First-principles data

CuReO4 (I41/a) / r2SCAN+U+rVV10 / shear modulus: 17 GPa / Young's modulus: 46 GPa
In2HgIr (P42/mnm), neutral vacancy on the Hg sublattice (VHg) / r2SCAN+rVV10 / change of the net moment by a vacancy: 0.00 μB
(001)-oriented GaZnF5 surface (C2/c) / DFT-r2SCAN (remark: may be polar) / surface energy: 0.96 J/m2
Ru2PtGa4 (I4/mmm) / DFT-r2SCAN / energy of formation: -0.43 eV/atom
Al2InSb3 (Cmc21) / DFT-r2SCAN / bulk modulus: 51 GPa
VCd28Li3Se32 (P-42m) / r2SCAN+rVV10 / shear modulus: 13 GPa / Young's modulus: 35 GPa
(001)-oriented Nb3HfSe2 surface (C2/m) / r2SCAN+rVV10 / surface energy: 0.98 J/m2
(001)-oriented Na6CaS4O16 surface (P-1) / band alignment in G0W0 (on r2SCAN's bands) (remark: about 1.3 eV more on a face of like energy) / ionisation energy by G0W0 at the most stable face: 8.76 eV / electron affinity by G0W0: -0.57 eV
SnPt3HfSc2Sb2 (I-4m2) / r2SCAN+rVV10 / energy of formation: -1.22 eV/atom
(0001)-oriented ThCeO4 surface (P-3m1) / r2SCAN+rVV10 / surface energy: 0.57 J/m2
(001)-oriented SnHfBa2O6 surface (P4/mmm) / DFT-r2SCAN / surface energy: 1.18 J/m2
NaSiBO4 (P1) / DFT-r2SCAN / energy of formation: -2.71 eV/atom
Ga4CoCsSb2 (P4/mmm) / DFT-r2SCAN / net moment: 0.00 μB/atom
Hf2NbC3 (P63/mmc) / DFT-r2SCAN / bulk modulus: 260 GPa
Ta2SrSb2O9 (R32), interstitial Cu (Cu_i) / r2SCAN+rVV10, against HSE06's band edges (remark: relaxed again into space group R-3m, with a volume 16% smaller than its try's) / defect's donor level, below the conduction-band bottom: 0.96 eV / defect's acceptor level, above the valence-band top: 3.52 eV / defect's deepest level, from the nearer band edge: 1.97 eV
SrAlGeH (P3m1) / the study of doping limits (r2SCAN, against HSE06's band edges) / p-type doping limit above the valence-band top: 0.55 eV / n-type doping limit below the conduction-band bottom: -0.20 eV
BaLa12Sn2TcO24 (R-3) / DFT-r2SCAN (remark: the magnetic order is undecided) / largest atomic moment: 0.73 μB / magnetisation: 0.02 T / lead of parallel spins over the best other order: 0.0 meV per magnetic atom
W19KN30 (P-62m), interstitial H (H_i) / DFT-r2SCAN / binding energy of one added H atom: 1.56 eV / volume that one added H atom takes up: -0.1 Å³ / change of the cell's net moment with one H atom added: 0.00 μB
La2BaSbTe2 (P-3m1) / r2SCAN+rVV10 / density: 5.96 g/cm³ / energy above competing phases: 12 meV/atom / cohesive energy: 4.92 eV/atom / states at Fermi level: 0.31 per eV per atom
AlPd7 (Fm-3m) / DFT-r2SCAN / net moment: 0.00 μB/atom
Ga3CdY2Ge (P-3m1) / DFT-r2SCAN / net moment: 0.00 μB/atom
cerussite (PbCO3) (Pnma) / DFT-r2SCAN / volume: 13.5 Å³/atom; vs expt.: volume = 13.50 Å³/atom (diffraction)
Pt2Te3 (R-3) / DFT-r2SCAN / density: 10.24 g/cm³ / energy above competing phases: 117 meV/atom / cohesive energy: 3.94 eV/atom / states at Fermi level: 0.46 per eV per atom
TiHf2O6 (P21/c) / DFT-r2SCAN / electron self-trapping energy: 0.65 eV / depth of the self-trapped electron's level: 1.40 eV / self-trapping energy of an electron on a metal or metalloid: 0.65 eV